DFT results

ordered MgSe₀.₅Te₀.₅ (space group Pmn2₁, no. 31) by r²SCAN => formation energy -1.25 eV per atom
TiRh2Al (space group P4/mmm) by MACE-MPA-0 (machine-learned potential) (remark: doubtful: the cell is unstable against strain in DFT) => bulk modulus B_0 192 GPa
Ag2Li4BiSb (space group P4/nmm), +1% uniaxial strain along [100] by GGA-PBEsol => density of states within about 0.4 eV of the Fermi energy 0.177 states/eV per atom, E_strained − E_unstrained 0.374 meV atom⁻¹, axial stress under uniaxial loading (tensile positive) 0.697 GPa
AlB2-type YB₂ by GGA-PBE => average volume per atom 12.1 Å³ per atom [expt.: volume = 12.12 Å³/atom (diffraction)]
GeBi₄Te₇ (space group P3̄m1, no. 164) by rev-vdW-DF2 => electron effective mass 0.11 mₑ [expt.: electron mass = 0.27 m_e (conductivity mass, strongly degenerate n-type, reflectivity)]
Mn-Fe-Ni compound MnFe₂Ni₉ (space group Cmmm, no. 65), (001) plane strained biaxially by +1.6%, remaining dimensions unchanged by GGA-PBEsol => density of states within about 0.4 eV of the Fermi energy 0.833 states/eV per atom, spin polarization near E_F -38.07 %, max. atomic spin moment m_s 3.298 μB, E_strained − E_unstrained 7.638 meV atom⁻¹, average in-plane stress (tensile positive) 6.936 GPa
B₄As₃Sb (space group Cm, no. 8) by GGA-PBEsol => computed band gap 0.78 eV
neighborite (MgNaF₃), under biaxial strain of +2.25% in the (001) plane by GGA-PBEsol (remark: without LO-TO splitting) => highest Γ-point phonon frequency 469 1/cm
HfWO₄ (hafnium tungsten oxide) (space group P4/mmm, no. 123), +1.5% uniaxial strain parallel to [001] by WC => density of states within about 0.2 eV of the Fermi energy 0.773 states/eV per atom
ordered Zn₀.₅Cd₀.₅Sn₂O₃ (space group Cm, no. 8), under biaxial strain of -0.75% in the (010) plane by GGA-PBE => computed band gap 1.03 eV
Nb₄CN₃ (space group Cmmm, no. 65) by GGA-PBE => formation energy -0.92 eV per atom
GaLiSiO₄ (space group C2/m, no. 12) by MACE-MPA-0 (machine-learned potential) => average volume per atom 9.8 Å³ per atom [expt.: GaLiSiO4 (R3): volume = 11.64 Å³/atom (diffraction)]
TaNbSe₅ (tantalum niobium selenide) (space group I4mm, no. 107) by GGA-PBEsol => lattice constant a 6.762 Å, c 11.90 Å, crystallographic density D_x 4.082 g/cm³, mean nearest-neighbour distance 2.426 Å
HfCl3 (space group P-31m) by rSCAN => Fermi-level density of states 0.743 states/eV per atom
Ti₄NbN₅ (titanium niobium nitride) (space group I4/m, no. 87), under biaxial strain of +3% in the (001) plane by r²SCAN => average volume per atom 10.2 Å³ per atom
HfCo₆Ge₆ (hafnium cobalt germanide) (space group P6/mmm, no. 191), under biaxial strain of +1.2% in the (0001) plane by GGA-PBE => density of states within about 0.4 eV of the Fermi energy 0.692 states/eV per atom